Simulation summary

According to PET-MAD-S 1.6 (machine-learned potential), Sn₂Pb₃Si₃ (Cmm2) ((001) biaxial strain, ε = +0.5%) (remark: without LO-TO splitting) has a highest phonon wavenumber at q = 0 (without LO–TO splitting) of 392 cm⁻¹.
According to PET-OMat-S (machine-learned potential), cubic CdS (F4̄3m) (shear strain of +6.75% between the [001] and [110] directions) has a strain energy Es of 9.537 meV per atom and a shearing stress of 1.734 GPa.
At the HSE06 level, HfNi₂P₂ (I4/mmm) shows an elastic stiffness coefficient c33 of 315.0 GPa, an elastic stiffness coefficient c44 of 71.24 GPa, a Poisson's ratio from the Hill-averaged bulk and shear moduli of 0.339, a polycrystalline longitudinal sound velocity of 5.673 km s⁻¹, a transverse wave speed cT in a polycrystalline solid of 2.801 km s⁻¹ and a Debye temperature ΘD from the average sound velocity of 401.9 K.
At the rVV10 level, NaCdPO₄ (I4̄) ((100) biaxial strain, ε = -3%) shows a calculated Eg (direct) of 3.514 eV.
According to r²SCAN+SOC, In₃GaS₂Se₄ (P1) (remark: doubtful: it includes the strain energy of another functional's geometry) has an excess enthalpy over a mechanical mixture of Imm2 Ga₂SSe₂ and Imm2 In₂SSe₂ of 2.635 meV per atom.
According to r²SCAN+rVV10, Li2TlAlSe2S2 (C2) has a hole effective mass (harmonic mean over directions) of 1.425 mₑ.
According to r2SCAN, Mg₂Hg₃STe₄ (R3m) has a wavenumber of the lowest-lying optical phonon at the Brillouin zone centre (negative if imaginary) of 14.82 cm⁻¹.
At the PBEsol level, Sc3As2S (P-3m1) (+2.4% biaxial strain in the (0001) plane) shows a calculated bandgap energy of 0.0 eV.
According to DD-RSH-CAM, chalcostibite CuSbS2 (Pnma) (-1% uniaxial strain along [001]) has a calculated bandgap energy of 1.7 eV. As measured, unstrained CuSbS2 (Pnma) has a band gap of 1.4 eV (powder, diffuse reflectance).
At the PBEsol level, Ta₄GaInC₂ (P6̄m2) shows a density of states within about 0.2 eV of the Fermi energy of 0.396 states/eV per atom, a Hill shear modulus of 117.9 GPa, an E_VRH of 295.9 GPa, an elastic stiffness coefficient c11 of 345.6 GPa, an elastic stiffness coefficient c12 of 103.3 GPa and an elastic stiffness coefficient c13 of 148.2 GPa.
According to PBEsol, K₂MgBrClI₂ (Immm) has a volume per atom of 33 Å3/atom.
At the SevenNet-l3i5 (machine-learned potential) level, Sr₂CaInN₃ (P4/mmm) shows a bulk modulus K of 56 GPa.
According to PBEsol, HgF2 (Pnma) (+3% uniaxial strain along [100]) (remark: without LO-TO splitting) has a highest phonon wavenumber at q = 0 (without LO–TO splitting) of 372 cm⁻¹.
According to PET-OMAD-S (machine-learned potential), Hf₄PtPd (P4/mmm) has a Hill shear modulus of 50.04 GPa, an E_VRH of 134.1 GPa, an elastic stiffness coefficient c11 of 208.8 GPa, an elastic stiffness coefficient c12 of 108.3 GPa, an elastic stiffness coefficient c13 of 124.8 GPa and an elastic stiffness coefficient c33 of 142.5 GPa.
At the MS-B86bl level, Ti2WAl5 (Pmm2) shows a formation energy of -0.3 eV atom⁻¹.
According to optB86b-vdW+SOC, Mn₂FeSn₃ (Cmmm) has a net magnetization of 1.0 μB per atom.
At the WC level, MnCoZn₄ (P4/mmm) shows a net magnetization of 0.4 μB per atom.
According to WC, WMo3Ru4 (P-6m2) has a density of states within about 0.2 eV of the Fermi energy of 0.888 states/eV per atom.
According to PBEsol, monoclinic Cu₂SiS₃ ((001) biaxial strain, ε = +3%) has a strain energy Es of 16.70 meV per atom and an average in-plane stress (tensile positive) of 5.045 GPa.
According to PBEsol, PdIn₂ (Fm3̄m) has a bulk modulus K of 91 GPa.
At the PBEsol0 level, SnSi₂ (I4₁/amd) (biaxially strained by +1.6% in the (110) plane, cell otherwise fixed) shows a calculated Eg (direct) of 1.168 eV.
At the r2SCAN level, ZrNbAlGa₃ (R3m) shows a volume per atom of 16 Å3/atom.
At the PET-MAD-S 1.6+D3(BJ) (machine-learned potential) level, RbLiCdTe2 (I-4m2) shows an elastic stiffness coefficient c44 of 7.88 GPa, a Poisson's ratio from the Hill-averaged bulk and shear moduli of 0.292, a polycrystalline longitudinal sound velocity of 2.641 km s⁻¹, a transverse wave speed cT in a polycrystalline solid of 1.433 km s⁻¹ and a Debye temperature ΘD from the average sound velocity of 150.9 K.
At the PBEsol level, K₂NaCaF₆ (Fm3̄m) (under an applied pressure of 6 GPa) shows a wavenumber of the lowest-lying optical phonon at the Brillouin zone centre (negative if imaginary) of -108.7 cm⁻¹.
According to HSE06, wurtz-stannite Ag₂CdSiS₄ has a volume per atom of 23 Å3/atom.
According to TM, MnPd5 (P-62m) (+4.5% shear strain between [1-100] and [11-20]) (remark: not the ground state) has a net magnetization of 0.9 μB per atom.
At the rVV10 level, GeBi₂SeTe₃ (R3m) ((112̄0) biaxial strain, ε = +1.2%) shows a strain energy Es of 1.884 meV per atom and an average in-plane stress (tensile positive) of 0.750 GPa.
At the HSE06+BSE level, RbLiO (P4/nmm) (on the lattice of KLiO) shows a binding energy E_bind of the lowest momentum-direct exciton of 0.644 eV, a spectral position of the lowest-energy bright exciton of 4.072 eV and a BSE refractive index at 589 nm of 1.895.
At the HSE06+BSE level, LiMgGaO₃ (Imm2) (same cell size and shape as LiMgInO₃) shows a BSE refractive index at 589 nm of 2.017.
At the optPBE-vdW level, ZrVW₂ (P4/mmm) shows a ρλ figure of merit for basal-plane transport of 4.978 10⁻¹⁶ Ω m² and a ρ0λ along c of 9.142 10⁻¹⁶ Ω m².
At the HSE06 level, YScN₂ (R3m) shows a calculated Eg (direct) of 1.628 eV.
At the r²SCAN+rVV10 level, Ta2MoIr (P4/mmm) shows a volume per atom of 16 Å3/atom.